Simulation summary

| Compound | Symmetry | Functional | Result | measured |
|---|---|---|---|---|
| GaSb | R-3m, #166 | r2SCAN+rVV10 | electron effective mass in the ab plane 0.21 m0; electron mass parallel to the c-axis 0.13 m0 | GaSb (F-43m): electron mass 0.039 m_e; GaSb (cubic, F-43m): electron mass 0.041 m_e |
| AgTcH<sub>2</sub>Cl<sub>8</sub> | P-1, #2 | r2SCAN+rVV10 | electron effective mass in a direction tilted 2 degrees from the c axis 0.81 m0; electron effective mass along an axis tilted 11 degrees from [110] 10 m0; electron effective mass along an axis tilted 7 degrees from [1−10] 38 m0 | - |
| C<sub>9</sub>H<sub>16</sub>N<sub>2</sub>O<sub>4</sub>S | P2<sub>1</sub>, #4 | r2SCAN+rVV10 | effective electron mass in the b direction 3.8 m0; m<sub>e</sub>*[100] 11 m0 | - |
| C6H12N5NaO5 | P-1 | r2SCAN+rVV10 | electron mass in a direction 12° away from the perpendicular to the b–c plane 4.2 m0; electron effective mass along an axis tilted 27 degrees from [01−1] 26 m0; electron effective mass along an axis tilted 10 degrees from [011] 34 m0 | - |
| Tl<sub>3</sub>Tm<sub>3</sub>PaS<sub>8</sub> | R-3m, #166 | r2SCAN+rVV10 | electron effective mass in the ab plane 1.9 m0; electron mass parallel to the c-axis 1.4 m0 | - |
| AuSc<sub>3</sub>O<sub>6</sub> | P-1, #2 | r²SCAN | m<sub>e</sub>* at 2° from the (010) plane normal 1.2 m0; electron effective mass in a direction tilted 18 degrees from the c axis 2.0 m0; electron mass in a direction 18° away from the perpendicular to the b–c plane 5.8 m0 | - |
| Ba<sub>2</sub>BrCl<sub>3</sub> | P-4m2, #115 | r2SCAN+rVV10 | electron effective mass in the ab plane 0.95 m0; electron mass parallel to the c-axis 0.98 m0 | - |
| C<sub>24</sub>H<sub>20</sub>O<sub>4</sub>PRe | I-4, #82 | r2SCAN+rVV10 | electron effective mass in the ab plane 29 m0; electron mass parallel to the c-axis 3.0 m0 | - |
| MgSO<sub>3</sub> | R-3, #148 | r²SCAN | electron effective mass in the ab plane 30 m0; electron mass parallel to the c-axis 2.9 m0 | - |
| Na<sub>2</sub>Pt(OH)<sub>6</sub> | P-3, #147 | r2SCAN+rVV10 | electron effective mass in the ab plane 1.8 m0; electron mass parallel to the c-axis 1.2 m0 | - |
| C<sub>20</sub>H<sub>36</sub>N<sub>2</sub>O<sub>4</sub> | P-1, #2 | r2SCAN+rVV10 | m<sub>e</sub>*[100] 2.7 m0 | - |
| Tl<sub>2</sub>MnUCl<sub>8</sub> | P2/m, #10 | r2SCAN+U+rVV10 | electron effective mass along an axis tilted 10 degrees from [101] 8.7 m0; effective electron mass in the b direction 15 m0; electron effective mass along an axis tilted 19 degrees from [10−1] 16 m0 | - |
| stannite Cu<sub>2</sub>MnGeTe<sub>4</sub> | - | r2SCAN+rVV10 | electron effective mass in the ab plane 0.34 m0; electron mass parallel to the c-axis 0.39 m0 | - |
| C4H14GaN | Pnma | r2SCAN+rVV10 | m<sub>e</sub>*[100] 0.60 m0; effective electron mass in the b direction 1.1 m0; electron mass parallel to the c-axis 1.6 m0 | - |
| K<sub>2</sub>HgBr<sub>2</sub>Cl<sub>2</sub> | Pbam, #55 | r2SCAN+rVV10 | electron mass parallel to the c-axis 0.41 m0; effective electron mass in the b direction 0.53 m0; m<sub>e</sub>*[100] 0.62 m0 | - |
| LiPbClF<sub>2</sub> | Cmcm, #63 | r²SCAN | electron mass parallel to the c-axis 0.74 m0; m<sub>e</sub>*[100] 1.3 m0; effective electron mass in the b direction 1.9 m0 | - |
| C<sub>16</sub>H<sub>14</sub>N<sub>2</sub>O<sub>3</sub>S | P-1, #2 | r2SCAN+rVV10 | m<sub>e</sub>* (17° from [100]) 2.7 m0; m<sub>e</sub>* at 20° from the (010) plane normal 5.4 m0 | - |
| C<sub>17</sub>H<sub>17</sub>N<sub>3</sub> | P-1, #2 | r2SCAN+rVV10 | electron effective mass along an axis tilted 20 degrees from [1−10] 1.7 m0; electron effective mass along an axis tilted 8 degrees from [011] 2.4 m0; electron effective mass along an axis tilted 31 degrees from [110] 3.4 m0 | - |
| Cs4AuBr3 | Cmmm | r2SCAN+rVV10 | m<sub>e</sub>*[100] 0.52 m0; electron mass parallel to the c-axis 0.57 m0; effective electron mass in the b direction 3.0 m0 | - |
| Lu<sub>2</sub>Mo<sub>3</sub>O<sub>12</sub> | P-42<sub>1</sub>m, #113 | r²SCAN | electron effective mass in the ab plane 2.3 m0; electron mass parallel to the c-axis 1.7 m0 | - |
| Tl<sub>2</sub>HfO<sub>3</sub> | P2<sub>1</sub>/m, #11 | r2SCAN+rVV10 | effective electron mass in the b direction 0.14 m0; electron effective mass in a direction tilted 5 degrees from the c axis 0.46 m0; electron mass in a direction 5° away from the perpendicular to the b–c plane 1.2 m0 | - |
| Ba<sub>2</sub>Zn<sub>2</sub>B<sub>6</sub>O<sub>13</sub> | P-1, #2 | r²SCAN | electron effective mass m<sub>e</sub>* at 3° from the (001) normal 0.46 m0; m<sub>e</sub>* at 14° from b 0.71 m0; m<sub>e</sub>* (16° from [100]) 0.75 m0 | - |
| TlScSe<sub>2</sub> | P6<sub>3</sub>/mmc, #194 | r2SCAN+rVV10 | electron effective mass in the ab plane 0.80 m0; electron mass parallel to the c-axis 2.5 m0 | - |
| Ca<sub>2</sub>MgReN<sub>4</sub> | Pmn2<sub>1</sub>, #31 | r²SCAN | electron mass parallel to the c-axis 2.1 m0; m<sub>e</sub>*[100] 2.6 m0; effective electron mass in the b direction 2.7 m0 | - |